{"formula": "Au2GaPdSc4", "sg": "R-3m", "xc": "LAK", "remark": "doubtful: it includes the strain energy of another functional's geometry", "formation energy [eV/atom]": -0.74}
{"formula": "Ca3Cr2O7", "sg": "I4/mmm", "xc": "HSE", "remark": "not the ground state", "largest spin moment on one atom [μB]": 1.720}
{"formula": "GeSi13", "sg": "Cm", "case": "at 1.5 GPa", "xc": "WC", "remark": "doubtful", "electron effective mass [m_e]": 0.26}
{"formula": "TiNiGa", "sg": "P-62m", "xc": "PET-MAD-S 1.6 (machine-learned potential)", "volume [Å³/atom]": 13.6, "measured": "volume = 14.08 Å³/atom (diffraction)"}
{"formula": "C16H4F6P2Se2", "sg": "P-1", "xc": "DD-RSH-CAM", "calculated smallest direct gap [eV]": 3.056}
{"formula": "ordered Hf0.75Zr0.25Fe", "sg": "I4/mmm", "case": "I4/mmm configuration, 50% heteroatomic pairs", "xc": "GGA-PBEsol", "density of states within about 0.4 eV of the Fermi level [states/eV per atom]": 0.616, "energy relative to the P4/mmm order [meV/atom]": 0.664}
{"formula": "BiGeScTe4", "case": "atomically thin sheet, biaxial strain ε_∥ = +1.5%", "xc": "HSEsol", "calculated band gap [eV]": 1.16}
{"formula": "Ba2O5W", "sg": "Pnma", "case": "under biaxial strain of +1.5% in the (001) plane", "xc": "HSE", "volume [Å³/atom]": 15.6}
{"formula": "Ru7Mo3", "sg": "P-6m2", "xc": "PET-OMat-S (machine-learned potential)", "elastic constant C44 [GPa]": 118.3, "Poisson's ratio (Hill average)": 0.307, "longitudinal speed of sound in a polycrystal [km/s]": 6.110, "transverse speed of sound in a polycrystal [km/s]": 3.227, "elastic Debye temperature [K]": 441.9}
{"formula": "Ag4Cl5Cu", "sg": "R3m", "xc": "HSE", "volume [Å³/atom]": 25.8}
{"formula": "BaZn2O3", "sg": "Immm", "xc": "optB88-vdW", "volume [Å³/atom]": 13.6}
{"formula": "ordered Sn0.5Si2.5N4", "sg": "F-43m", "xc": "PET-OMAD-S (machine-learned potential)", "bulk modulus [GPa]": 278}
{"formula": "Co2NiPt", "sg": "Pmma", "case": "under an applied pressure of 8 GPa", "xc": "vdW-DF", "magnetic moment [μB/atom]": 1.05}
{"formula": "NbS", "sg": "P-6m2", "xc": "LDA", "remark": "doubtful: it includes the strain energy of another functional's geometry", "formation energy [eV/atom]": -1.25}
{"formula": "FeMnZn2", "sg": "I4/mmm", "case": "under an applied pressure of 3 GPa", "xc": "GGA-PBEsol", "magnetic moment [μB/atom]": 1.21}
{"formula": "Cu4GeHfO8", "sg": "C2/m", "xc": "r²SCAN", "density [g/cm³]": 6.934, "mean distance to the nearest neighbour [Å]": 1.951, "lattice constant a [Å]": 10.40, "lattice constant b [Å]": 5.917, "lattice constant c [Å]": 6.048, "β of the conventional cell [°]": 125.4}
{"formula": "NaS2V", "sg": "R3m", "case": "-1% uniaxial strain parallel to [11-20]", "xc": "GGA-PBEsol", "remark": "not the ground state", "magnetic moment [μB/atom]": 0.50}
{"formula": "Al2Fe6O", "sg": "Fm-3m", "case": "parallel spin configuration", "xc": "HSE", "largest spin moment on one atom [μB]": 2.992}
{"formula": "LaPtPdAl2", "sg": "P4/nmm", "xc": "WC", "density of states within about 0.2 eV of the Fermi level [states/eV per atom]": 0.752}
{"formula": "C9H7P3", "sg": "P-1", "case": "ε_biax = +2% in the (001) plane, all other strains zero", "xc": "DD-RSH-CAM", "calculated smallest direct gap [eV]": 2.875}
{"formula": "CuTa", "sg": "R-3m", "xc": "r²SCAN", "remark": "without LO-TO splitting", "highest zone-center phonon [cm-1]": 207}
{"formula": "VSiP", "sg": "P4/nmm", "xc": "r²SCAN", "elastic constant C33 [GPa]": 427.6, "elastic constant C44 [GPa]": 85.27, "Poisson's ratio (Hill average)": 0.212, "longitudinal speed of sound in a polycrystal [km/s]": 8.562, "transverse speed of sound in a polycrystal [km/s]": 5.176, "elastic Debye temperature [K]": 720.6}
{"formula": "Pb7S6Se2Sn", "sg": "C2/m", "xc": "HSE", "shortest distance from Se to its first shell of neighbours [Å]": 3.040, "longest distance from Se to its first shell of neighbours [Å]": 3.077}
{"formula": "Au3CoSn4", "sg": "P-3m1", "xc": "r²SCAN", "density [g/cm³]": 11.11, "mean distance to the nearest neighbour [Å]": 2.694, "lattice constant a [Å]": 4.181, "lattice constant c [Å]": 11.10, "mean distance from the Au site to its 8 nearest neighbours [Å]": 2.840}